DFT results

Crystal	Symmetry	Case	Method	Remark	Result	lab value
MgAg4Sn	F-43m	-	r2SCAN	doubtful: it includes the strain energy of another functional's geometry	E_form 0.01 eV per atom	-
Pb3ZnS3Se	Pm	-	r2SCAN	-	hole effective mass (harmonic mean over directions) 0.627 m0	-
Ni3Au	Imm2	+1.5% biaxial strain in the (010) plane	LDA	-	net magnetization 0.39 Bohr magnetons per atom	unstrained Ni0.75Au0.25 (alloy, Fm-3m): saturation moment per atom 0.32 μB (quenched solid solution, from saturation magnetisation extrapolated to 0 K)
zirconia	P42/nmc	-1.5% uniaxial strain along [110]	PET-MAD-S 1.6 (machine-learned potential)	-	atomic volume 11.2 Å³/atom	unstrained ZrO2 (P42/nmc): volume 11.13 Å³/atom (diffraction)
HfNF	F-43m	-	AM05	-	electron effective mass 1.07 m0	-
Au2MnSnS4	I-42m	-	SCAN	-	DOS within ~0.2 eV of E_F 0.118 states/eV per atom; degree of spin polarisation around E_F 23.67 %; largest local magnetic moment (spin contribution) 4.203 Bohr magnetons	-
CoPdF4	Cmmm	-	PBEsol+U	doubtful: the run may have ended in a false, metastable or unconverged electronic or spin state	net magnetization 0.53 Bohr magnetons per atom	-
InAl3Sb4	Amm2	+1% uniaxial strain along [001]	GLLB-SC	doubtful	electron effective mass 0.16 m0	-
HgSbS2	P3m1	-	PBE+rVV10L	doubtful	DOS within ~0.2 eV of E_F 0.739 states/eV per atom; mean Fermi speed 2.485 10⁵ m/s	-
MgMnTe2	P-4m2	-	PET-OMat-S (machine-learned potential)	-	E_form -0.50 eV per atom	-
MnCoPd	P3m1	-	PBE	-	DOS within ~0.2 eV of E_F 1.183 states/eV per atom; mean Fermi speed 2.223 10⁵ m/s; largest local magnetic moment (spin contribution) 3.327 Bohr magnetons	-
Hg2ZnTe3	P3m1	-	r2SCAN	-	atomic volume 33.0 Å³/atom	-
Mn2SnS4	Cmmm	+1.2% biaxial strain in the (001) plane	PBEsol	-	atomic volume 19.1 Å³/atom	-
zircon-type lutetium phosphate	-	-	SevenNet-l3i5 (machine-learned potential)	-	atomic volume 11.6 Å³/atom	volume 11.44 Å³/atom (298 K, diffraction)
YSc2InN4	P2/m	-	PBE	-	electron effective mass 0.29 m0	-
La3FeAl2O9	P4/mmm	-1.5% uniaxial strain along [001]	PBE	doubtful: the k-mesh, or the interpolation on it, may be too coarse	net magnetization 0.16 Bohr magnetons per atom	-
BaCaSn2O6	P4/mmm	-	LDA	doubtful	hole effective mass (harmonic mean over directions) 0.978 m0	-
Be2Mn	P63/mmc	-	PBEsol	-	atomic volume 8.3 Å³/atom	-
Sn2Si3Ge5	Imm2	-1% biaxial strain in the (001) plane	PBE	-	longest Ge bond length in the first coordination shell 2.665 Å; strain perpendicular to the (001) plane 0.786 %	-
InGaSe2	R3m	-1% biaxial strain in the (0001) plane	LDA	-	lowest ω_opt(Γ) (< 0 if imaginary) 47.45 1/cm	-
Si3H	-	sheet, -2% biaxial strain in its plane	BLYP	-	strain energy per atom 9.091 meV atom⁻¹; average in-plane stress (tensile positive) -4.327 N/m	-
Ni6SbSe2	I4mm	-	MACE-MPA-0 (machine-learned potential)	-	G_H 41.28 GPa; aggregate Young's modulus Y (VRH) 111.0 GPa; C11 179.9 GPa; C12 82.14 GPa; C13 94.87 GPa; C33 173.0 GPa	-
YInGa2Al2P6	Cm	-	PBEsol	-	electron effective mass 0.22 m0	-
molybdenum disulfide	-	nanosheet, +2.4% biaxial strain in its plane	non-SCC DFTB+LJ (tight binding)	-	hole effective mass (harmonic mean over directions) 0.590 m0; strain energy per atom 23.59 meV atom⁻¹; average in-plane stress (tensile positive) 4.901 N/m	-
B2 MgLi	Pm-3m	-	r2SCAN+rVV10	-	atomic volume 20.0 Å³/atom	-
ScAl3C3	P63/mmc	+1% uniaxial strain along [0001], other dimensions held	PBEsol	-	average nearest-neighbor distance 2.067 Å; shortest C–neighbor distance in the first coordination shell 1.931 Å; longest C bond length in the first coordination shell 2.061 Å	-
rock-salt VO	Fm-3m	-	PBE	doubtful: the cell is unstable against strain in DFT	C11 453.1 GPa; C12 139.6 GPa; C44 -79.42 GPa	-
Sr2HfSnO6	P4/mmm	-	PBEsol	-	E_form -2.85 eV per atom	-
LiAlSn2P4	I-4	at 6 GPa	PBE+D3(BJ)	-	atomic volume 20.8 Å³/atom	-
CdPb5S6	Cmm2	-	rev-vdW-DF2	doubtful: the gap is so narrow that the bands may be inverted	electron effective mass 0.24 m0	-
cubic indium nitride	-	-	PBEsol	-	K_0 133 GPa	InN (P63mc): bulk modulus 126 GPa (powder)
Y2MnIrPb2	P-4m2	on the lattice of Y2MnCoPb2	PBEsol	-	average nearest-neighbor distance 2.861 Å; ⟨d⟩ from the Ir site to its 12 NNs 2.962 Å	-